In2Ga4Te3SSe2 (Cm) by r2SCAN+D3(BJ) → crystal density 5.134 g/cm^3, mean nearest-neighbour (NN) spacing 2.528 Å, a 17.50 Å, b-axis length 3.977 Å, c-axis lattice parameter 10.53 Å, β angle of the conventional unit cell 107.3 °
Cd4As5P3 (P1) by GGA-PBEsol (remark: doubtful) → average electron effective mass 0.53 m_e
Hf4Co7Ge6 (Im-3m) by LDA → average DOS within approximately ±0.4 eV of the Fermi level 0.519 states/eV per atom
Y5Ir2Pb (Fmmm) by OFR2 → average DOS within approximately ±0.4 eV of the Fermi level 0.938 states/eV per atom
In2AlBSb4 (P1), neutral antisite In on the Al sublattice (In_Al), 32-site supercell by HISS → average DOS within approximately ±0.4 eV of the Fermi level 0.024 states/eV per atom
EuMg2Sb2 (P-3m1), As substituting for Sb, 8.33% As by HISS → average DOS within approximately ±0.4 eV of the Fermi level 0.001 states/eV per atom, total spin magnetic moment of the cell 42 μ_B, maximum spin magnetic moment on a single atom 7.002 μ_B
RbMgIrCl6 (P312), (11-20) surface, 12.5 Å film by HSEsol+SOC (remark: doubtful: it includes the strain energy of another functional's geometry) → surface energy per unit area 0.40 J m-2
SnGe2Se2Te (Cmc21) by GGA-PBEsol → volume 26.4 A^3/atom
NiCu3(11-20) (P-6m2), 6.2 Å thick film by HSE06 (remark: doubtful: the cells may be in different spin or electronic states, so their differences needn't come from the stated change) → average DOS within approximately ±0.2 eV of the Fermi level 0.224 states/eV per atom, spin polarization ratio near the Fermi energy 9.09 %, maximum spin magnetic moment on a single atom 1.046 μ_B
Sr2YAsO6 (R-3), neutral Sr vacancy, 30-atom cell by GGA-PBEsol → total spin magnetic moment of the cell 2 μ_B, maximum spin magnetic moment on a single atom 0.262 μ_B
HfZrGe2 (Pmc21) by HSE06 → average DOS within approximately ±0.2 eV of the Fermi level 0.154 states/eV per atom
TiMoTe4 (P-3m1), I substituting for Te (site 1 of 4), 1 in 24 by SCAN → average DOS within approximately ±0.4 eV of the Fermi level 0.344 states/eV per atom
Zr3Ti3Ge2Si (P-62m) by GGA-PBEsol → second-order elastic constant C33 194.5 GPa, second-order elastic constant C44 104.9 GPa, Poisson's ratio (Hill) 0.251, polycrystalline longitudinal sound velocity 6.407 km/s, polycrystalline transverse sound velocity 3.696 km/s, θ_D from elastic constants 470.7 K
Hf3S3Se2Te (P3m1), neutral Hf vacancy (V_Hf) (next to 3 S), 36-site supercell, all Δμ = 0 relative to the elemental phases by SevenNet-0 (machine-learned potential) (remark: doubtful: it includes the strain energy of another functional's geometry) → energy of formation 3.64 eV
SnGe7Se3Te5 (Pm), neutral antisite Ge on the Se sublattice (Ge_Se) (site 1 of 3), 32-site supercell by HSE06 → calculated widest DOS gap near the Fermi level E_F 0.212 eV, calculated energy separation between the highest filled and lowest empty states 0.000 eV
gallium nitride by GGA-PBEsol → modulus of rigidity (Hill average) 108.1 GPa, E_VRH 272.1 GPa, second-order elastic constant C11 345.4 GPa, second-order elastic constant C12 127.1 GPa, second-order elastic constant C13 91.43 GPa, second-order elastic constant C33 383.0 GPa [measured: shear modulus = 123 GPa (isotropic average of measured elastic constants), Young's modulus = 294 GPa, C11 = 390 GPa (wurtzite), C12 = 145 GPa (wurtzite, single crystal, bulk), C13 = 106 GPa (wurtzite, single crystal, bulk), C33 = 379 GPa (wurtzite)]
V3Ru2Fe2(0001) (R-3m), 17.7 Å thick film by r2SCAN+rVV10 (remark: doubtful) → surface energy per unit area 3.06 J m-2
Ti3VTe6 (R-3), neutral Ti vacancy (Vac_Ti) (6-fold site), 30-site supercell, all Δμ = 0 relative to the elemental phases by r²SCAN → energy of formation 2.44 eV
MnNi5P (P4/mmm), neutral antisite P on the Mn sublattice (P_Mn), 28-site supercell, all Δμ = 0 relative to the elemental phases by r²SCAN → energy of formation -0.22 eV
L12 PdCu3 (Pm-3m), Ru substituting for Pd, 1 in 8 by GGA-PBEsol → average DOS within approximately ±0.4 eV of the Fermi level 0.528 states/eV per atom
LaC8 (P6/mmm), (10-11) surface, 6.3 Å film by HISS+SOC → average DOS within approximately ±0.2 eV of the Fermi level 0.133 states/eV per atom
Ti2Sn3SSe9 (P1), P substituting for Se (site 6 of 9), 1 in 18 by LDA → average DOS within approximately ±0.4 eV of the Fermi level 0.468 states/eV per atom
Nb4Ru5Ir(001) (P-1), 12.2 Å thick film by LDA → workfunction 3.99 eV
α-Ta2C (P-3m1), S substituting for C, 1 in 9 by GGA-PBEsol → average DOS within approximately ±0.4 eV of the Fermi level 0.336 states/eV per atom